Task: estimate the r²SCAN result for In5GaAs3Sb3 (space group P3m1).
Answer: cell parameter a 4.432 Å, c-axis length 21.77 Å, mass density 5.534 g/cm3 and mean NN distance 2.674 Å

Task: estimate the MACE-MPA-0 (machine-learned potential) result for LaSbScTe (space group R3m, rhombohedral).
Answer: polycrystalline shear modulus in the Voigt-Reuss-Hill approximation 29.83 GPa, isotropic Young's modulus in the Voigt–Reuss–Hill (VRH) scheme 75.89 GPa, elastic constant C<sub>11</sub> 93.67 GPa, elastic constant C<sub>12</sub> 31.71 GPa, elastic constant C<sub>13</sub> 42.38 GPa and elastic constant C<sub>33</sub> 79.09 GPa

Q: What does r²SCAN give for CMgTi<sub>2</sub> (space group R3m, rhombohedral)?
A: The atomic volume is 15.5 A^3/atom.

In the lab, BP (F-43m) shows a volume of 11.68 Å³/atom (diffraction).
Task: estimate the CHGNet 0.3.0 (machine-learned potential) result for zinc-blende boron monophosphide (space group F-43m, cubic).
Answer: atomic volume 11.7 A^3/atom

Task: estimate the PET-OMat-S+D3(BJ) (machine-learned potential) result for Hg<sub>2</sub>MgTe<sub>4</sub>Zn (space group P3m1, trigonal) (remark: without LO-TO splitting).
Answer: ω<sub>max</sub>(Γ) 267 1/cm

Task: estimate the GW (G0W0@HSE06) result for Cl<sub>6</sub>CsSnTl (space group P312, trigonal).
Answer: theoretical smallest direct gap 4.046 eV

Task: estimate the LDA result for Cu<sub>2</sub>Ti (space group Fd-3m, cubic) (remark: doubtful: differences from other cells or methods may come from unequal k-meshes, smearings or other settings).
Answer: largest local magnetic moment (spin contribution) 0.798 μB

Task: estimate the rSCAN result for ordered Ta<sub>1.5</sub>Nb<sub>0.5</sub>W (space group P4/mmm, tetragonal).
Answer: mean density of states in a window of roughly ±0.2 eV centred on E<sub>F</sub> 0.940 states/eV per atom

Q: What does HSE06 give for Cd<sub>3</sub>S<sub>4</sub>SeZn<sub>2</sub> (space group R3m, rhombohedral)?
A: The theoretical energy band gap is 1.73 eV.

Task: estimate the DD-r2SCANH result for AgK<sub>2</sub>O<sub>4</sub>Sb (space group I-4, tetragonal) ((001) in-plane biaxial strain of -2%).
Answer: theoretical smallest direct gap 3.857 eV

Task: estimate the GW (G0W0@HSE06) result for AgCl<sub>6</sub>CsSn (space group P312, trigonal) ([11-20]–[1-100] shear strain: +2.25%).
Answer: theoretical energy band gap 4.91 eV

Task: estimate the HSE06+D3(BJ) result for BiBrIPTe<sub>2</sub> (space group Pm, monoclinic).
Answer: theoretical energy band gap 0.84 eV

Task: estimate the HSE06+D3(BJ) result for TlClBr2 (space group P1) (remark: without LO-TO splitting).
Answer: ω<sub>max</sub>(Γ) 229 1/cm

Q: What does HSE06 give for MgSSeZn (space group P-4m2, tetragonal)?
A: The theoretical energy band gap is 3.22 eV.

Q: What does HSE12 give for CuPb<sub>2</sub>S<sub>3</sub> (space group Immm, orthorhombic)?
A: The theoretical energy band gap is 0.00 eV.

Q: What does PBEsol give for Cu<sub>2</sub>In (space group C2/c, monoclinic) (+2.4% equibiaxial strain in (010), other strain components zero)?
A: The theoretical energy band gap is 0.00 eV.

Q: What does r²SCAN give for Al<sub>3</sub>Ir<sub>4</sub>Mo (space group P4/mmm, tetragonal)?
A: The mean density of states in a window of roughly ±0.2 eV centred on E<sub>F</sub> is 0.665 states/eV per atom.

Q: What does HISS give for Cl<sub>6</sub>LiRbSn (space group P312, trigonal) (P = 1 GPa)?
A: The theoretical smallest direct gap is 5.173 eV.

Task: estimate the PBEsol result for Ag<sub>3</sub>AuS<sub>2</sub> (space group R32, rhombohedral).
Answer: lowest Γ-point phonon frequency excluding acoustic modes (imaginary reported as negative) 41.70 1/cm, mean electronic dielectric constant ε<sub>∞</sub> 9.261 and n<sub>avg</sub> (long-wavelength limit, mean over directions) 3.043

Q: What does PBEsol give for CaLu<sub>2</sub>O<sub>4</sub> (space group Fd-3m, cubic) (remark: without LO-TO splitting)?
A: The ω<sub>max</sub>(Γ) is 578 1/cm.

Q: What does PET-OMat-S (machine-learned potential) give for N<sub>2</sub>NbZr (space group Pmma, orthorhombic)?
A: The lowest Γ-point phonon frequency excluding acoustic modes (imaginary reported as negative) is 146.2 1/cm.

Task: estimate the vdW-DF3-opt1 result for Ba2ICl3 (space group Cm).
Answer: formation energy per atom -2.60 eV atom⁻¹

Q: What does PBEsol give for HfSe (space group P6<sub>3</sub>/mmc, hexagonal)?
A: The room-temperature resistivity is 24.4 uOhm cm.

Q: What does MACE-MPA-0 (machine-learned potential) give for AgAlLaZn<sub>2</sub> (space group Imm2, orthorhombic) (remark: without LO-TO splitting)?
A: The ω<sub>max</sub>(Γ) is 230 1/cm.